Computed values

| Crystal | Space group | Case | measured | Functional | Remark | Result |
|---|---|---|---|---|---|---|
| BaTeO3 | #11 | - | a = 4.633, b = 5.943, c = 7.104 Å (X-ray diffraction, on the paper's own axes) | r2SCAN | - | cell parameter a 4.623 Å; cell parameter along the b axis 5.937 Å; c-axis lattice parameter 7.094 Å; ρ 5.559 g/cm³; average nearest-neighbour interatomic distance 2.047 Å; cell angle beta (conventional cell) 106.2 ° |
| Na3In | #139 | - | - | PBEsol | - | cell parameter a 4.835 Å; c-axis lattice parameter 9.829 Å |
| WMo3SSe7 | #156 | chromium-for-molybdenum substitution (CrMo) (site 1 of 3), 1 out of 9 | - | rev-vdW-DF2 | doubtful | cell parameter a 3.278 Å; c-axis lattice parameter 25.86 Å; average distance from the impurity site to the 6 nearest atoms 2.405 Å; relative change in mean atomic volume -0.705 % |
| ordered Hg0.375Zn0.625S | #156 | lead-for-mercury substitution (PbHg) (site 3 of 3), 1 out of 9 | - | PBE | - | cell parameter a 3.976 Å; c-axis lattice parameter 26.66 Å; average distance from the impurity site to the 4 nearest atoms 2.773 Å; relative change in mean atomic volume 1.141 % |
| TaNbSe2Te2 | #187 | vanadium-for-niobium substitution, 1 out of 4 | - | PBE+D3(BJ) | - | cell parameter a 3.504 Å; c-axis lattice parameter 13.05 Å; average distance from the impurity site to the 6 nearest atoms 2.557 Å; relative change in mean atomic volume -0.734 % |
| Pb3Si2C | #119 | - | - | LDA | - | cell parameter a 4.118 Å; c-axis lattice parameter 17.68 Å; ρ 7.642 g/cm³; average nearest-neighbour interatomic distance 2.494 Å; smallest interatomic separation 2.381 Å |
| C16 Zr2Ni | #140 | - | a = 6.487, c = 5.266 Å (diffraction) | PBE | - | cell parameter a 6.507 Å; c-axis lattice parameter 5.239 Å |
| alpha-PbO2-type SnO2 | - | - | a = 4.714, b = 5.727, c = 5.214 Å (powder, X-ray diffraction, on the paper's own axes); SnO2 (P42/mnm): density = 6.95 g/cm³ (298 K) | r2SCAN | - | cell parameter a 4.739 Å; cell parameter along the b axis 5.754 Å; c-axis lattice parameter 5.248 Å; ρ 6.996 g/cm³; average nearest-neighbour interatomic distance 2.038 Å; smallest interatomic separation 2.038 Å |
| AlTaO4 | #65 | titanium-for-tantalum substitution (TiTa), 1 out of 4 | - | PBEsol | - | cell parameter a 6.383 Å; cell parameter along the b axis 6.493 Å; c-axis lattice parameter 2.958 Å; average distance from the impurity site to the 6 nearest atoms 1.957 Å; relative change in mean atomic volume -1.307 % |
| Ti4NbN5 | #71 | - | - | PBEsol | - | cell parameter a 2.991 Å; cell parameter along the b axis 4.247 Å; c-axis lattice parameter 15.04 Å; ρ 6.159 g/cm³; average nearest-neighbour interatomic distance 2.103 Å; smallest interatomic separation 2.089 Å |
| Ti2CGe MAX phase | P63/mmc | Al substituting for Ge, 25% Al | - | r2SCAN | - | cell parameter a 3.081 Å; c-axis lattice parameter 13.10 Å; average distance from the impurity site to the 12 nearest atoms 2.979 Å; relative change in mean atomic volume 1.049 % |
| MoP | - | slab cut parallel to the (10-10) plane, slab thickness of about 8 Å | - | LDA | - | cell parameter a 3.179 Å; cell parameter along the b axis 6.360 Å; average nearest-neighbour interatomic distance 2.363 Å; height difference Δz between the highest and lowest atoms 7.438 Å |
| LuH3O3 | #173 | - | - | PBEsol | - | cell parameter a 6.147 Å; c-axis lattice parameter 3.420 Å |
| SnGe7Se5Te3 | #6 | - | - | rev-vdW-DF2 | - | cell parameter a 8.836 Å; cell parameter along the b axis 4.063 Å; c-axis lattice parameter 12.29 Å; ρ 5.658 g/cm³; average nearest-neighbour interatomic distance 2.659 Å; cell angle beta (conventional cell) 110.9 ° |
| HfPtS2Se2 | #6 | phosphorus-for-selenium substitution (PSe) (next to 2 Hf and 1 Pt), 1 out of 8 | - | r2SCAN+D3(BJ) | - | cell parameter a 5.938 Å; cell parameter along the b axis 3.611 Å; c-axis lattice parameter 6.043 Å; average distance from the impurity site to the 3 nearest atoms 2.567 Å; relative change in mean atomic volume -0.995 % |
| ordered Ge1.5Si1.5C | #160 | arsenic-for-silicon substitution (AsSi) (next to 3 C and 1 Si), 1 out of 12 | - | PBE | - | cell parameter a 3.605 Å; c-axis lattice parameter 35.73 Å; average distance from the impurity site to the 4 nearest atoms 2.383 Å; relative change in mean atomic volume 2.263 % |
| YLuAsBi | #160 | sulfur-for-bismuth substitution (SBi), S doping level: 25% | - | PBE | - | cell parameter a 4.179 Å; c-axis lattice parameter 20.68 Å; average distance from the impurity site to the 6 nearest atoms 2.987 Å; relative change in mean atomic volume -4.174 % |
| CdZn5O6 | #146 | - | - | PBEsol | - | cell parameter a 5.717 Å; c-axis lattice parameter 15.89 Å; ρ 5.927 g/cm³; average nearest-neighbour interatomic distance 1.988 Å; average distance from Zn to its 4 nearest neighbors 1.981 Å |
| TaWS3Se | #156 | tellurium-for-selenium substitution (TeSe) (next to 3 W), 1 out of 6 | - | r2SCAN+D3(BJ) | - | cell parameter a 3.286 Å; c-axis lattice parameter 24.98 Å; average distance from the impurity site to the 3 nearest atoms 2.712 Å; relative change in mean atomic volume 0.949 % |
| CuAg7O4 | #166 | - | - | PBEsol | - | cell parameter a 6.918 Å; c-axis lattice parameter 14.40 Å |
| Ti4GaAlC2 | #187 | - | - | PBEsol | - | cell parameter a 3.044 Å; c-axis lattice parameter 13.47 Å |
| CsFeS2 | #44 | phosphorus-for-sulfur substitution (PS) (6-fold site), 1 out of 16 | - | r2SCAN | - | cell parameter a 7.210 Å; cell parameter along the b axis 12.05 Å; c-axis lattice parameter 5.454 Å; average distance from the impurity site to the 2 nearest atoms 2.176 Å; relative change in mean atomic volume -0.077 % |
| Si3C2 | R3m | B substituting for C (site 4 of 4), 25% B | - | PBEsol | - | cell parameter a 3.133 Å; c-axis lattice parameter 42.84 Å; average distance from the dopant atom to the nearest neighboring atom 1.606 Å; relative change in mean atomic volume 3.489 % |
| corundum-type Tl2O3 | - | - | - | PBE | - | cell parameter a 5.857 Å; c-axis lattice parameter 15.22 Å |